Simulation summary

Crystal  Space group  System  measured  Method  Remark  Result
Ta2Mo2S7Se  P3m1  +1.5% biaxial strain in the (0001) plane  -  PBE+D3(BJ)  -  a-axis lattice constant 3.292 Å; lattice constant c 24.09 Å; density 6.296 g cm⁻³; mean nearest-neighbour (NN) spacing 2.455 Å; shortest center-to-vertex distance in the Se coordination polyhedron 2.539 Å; maximum first-shell bond length around selenium 2.539 Å
manganese iridium silicide (MnIrSi)  Pnma  lattice fixed to that of MnCoSi  -  DFT-PBE  -  magnetic moment per atom 0.81 μB/atom
calcium beryllium arsenide (CaBe$_{2}$As$_{2}$)  P$\bar{3}$m1  -  -  GW (G₀W₀@PBE)  -  computed direct gap E$_{g}$,dir 2.403 eV
Ge2SSe  P21/m  -  -  rev-vdW-DF2  -  shortest center-to-vertex distance in the Ge coordination polyhedron 2.448 Å; maximum first-shell bond length around germanium 2.595 Å
hafnium zirconium titanium nitride (HfZr$_{2}$TiN$_{4}$)  Pmm2  +1.5% strain applied along the [100] axis  -  PET-MAD-S 1.6 (machine-learned potential)  -  average volume per atom 11.5 Å^3/atom
layered hexagonal aluminium nitride  -  P63/mmc starting geometry  AlN (P63mc): volume 10.43 Å³/atom (diffraction)  DFT-PBEsol  -  average volume per atom 9.8 Å^3/atom
molybdenum rhenium telluride (MoReTe$_{4}$)  P$\bar{6}$m2  -  -  DFT-PBE  -  density of states at the Fermi level 0.601 states/eV per atom; spin polarization near the Fermi level 43.87 %; largest on-site spin moment 0.478 Bohr magnetons
tetragonal lead(II) titanate  P4mm  (001) in-plane biaxial strain of -3%  unstrained PbTiO3 (P4mm): volume 12.67 Å³/atom (158 K, diffraction)  SCAN  -  average volume per atom 13.1 Å^3/atom
Co4Fe2InGe  P4/nmm  -  -  PET-OMat-S (machine-learned potential)  -  elastic tensor component C$_{44}$ 99.93 GPa; Poisson's ratio (Hill) 0.338; longitudinal sound speed in the polycrystalline material 5.325 km s⁻¹; v$_{t}$ (polycrystal) 2.633 km s⁻¹; θ$_{D}$ from the mean sound velocity 378.6 K
lanthanum bismuth aluminum oxide (LaBiAl$_{2}$O$_{6}$)  I$\bar{4}$2m  (001) in-plane biaxial strain of +0.75%  -  DFT-PBE  -  ΔE vs. the undeformed cell 0.973 meV atom⁻¹; avg. in-plane stress (+ = tension) 2.113 GPa
Be$_{4}$Se$_{3}$S  P$\bar{4}$3m  (111) in-plane biaxial strain of -1%  -  GFN1-xTB (tight binding)  without LO-TO splitting  highest Γ-point phonon frequency 650 cm^-1
rubidium copper selenide (Rb$_{5}$CuSe$_{3}$)  P$\bar{6}$2m  -  -  DFT-PBE  -  electron effective mass 0.23 m_0
brownmillerite C4AF  -  -  -  PBE+U  -  average volume per atom 12.3 Å^3/atom
ZnSiN2  P-6m2  on the lattice of ZnGeN2  -  DFT (r2SCAN)  -  computed VBM–CBM gap 0.00 eV
Pd3In2Bi2  C2/m  -  -  SevenNet-0 (machine-learned potential)  -  average volume per atom 22.6 Å^3/atom
BaO$_{6}$BrCl  Cc  (010) in-plane biaxial strain of +2.4%  -  DFT-PBEsol  -  average volume per atom 17.9 Å^3/atom
WMo$_{3}$Se$_{2}$Te$_{6}$  Imm2  strained +2.25% in shear between [001] and [100]  -  rVV10  doubtful  hole effective mass (harmonic mean over directions) 1.335 m_0
PdPtSe$_{2}$S$_{2}$  -  freestanding sheet, uniaxial strain of +2.25% parallel to the shortest primitive vector, no Poisson relaxation  -  DFT-PBEsol  without LO-TO splitting  highest Γ-point phonon frequency 417 cm^-1
hafnium titanium niobium nitride (Hf$_{2}$Ti$_{3}$NbN$_{6}$)  C2/m  (001) in-plane biaxial strain of -1%  -  DFT (r2SCAN)  -  a-axis lattice constant 15.90 Å; b-axis lattice constant 3.069 Å; lattice constant c 5.379 Å; density 9.084 g cm⁻³; mean nearest-neighbour (NN) spacing 2.158 Å; shortest center-to-vertex distance in the Hf coordination polyhedron 2.152 Å
barium magnesium phosphide (BaMg$_{2}$P$_{2}$)  P$\bar{3}$m1  -  -  GW (G₀W₀@PBEsol)  -  computed direct gap E$_{g}$,dir 2.516 eV
SiGe  Pm  (001) in-plane biaxial strain of +1%  -  DFT-PBE  -  ΔE vs. the undeformed cell 2.485 meV atom⁻¹; avg. in-plane stress (+ = tension) 1.794 GPa
LiF  Fm-3m  -1% uniaxial strain along [001]  unstrained LiF (Fm-3m): band gap 14.2 eV  DFT-PBE  -  computed direct gap E$_{g}$,dir 8.909 eV
magnesium cadmium zinc oxide (MgCd$_{2}$Zn$_{3}$O$_{6}$)  Cm  -  -  DFT (r2SCAN)  -  average volume per atom 13.2 Å^3/atom
1T-hafnium(IV) selenide  P$\bar{3}$m1  -1% strain applied along the [11$\bar{2}$0] axis  unstrained HfSe2 (1T, P-3m1): smallest direct gap 2.02 eV (reflectivity)  PBEsol0  -  computed direct gap E$_{g}$,dir 2.756 eV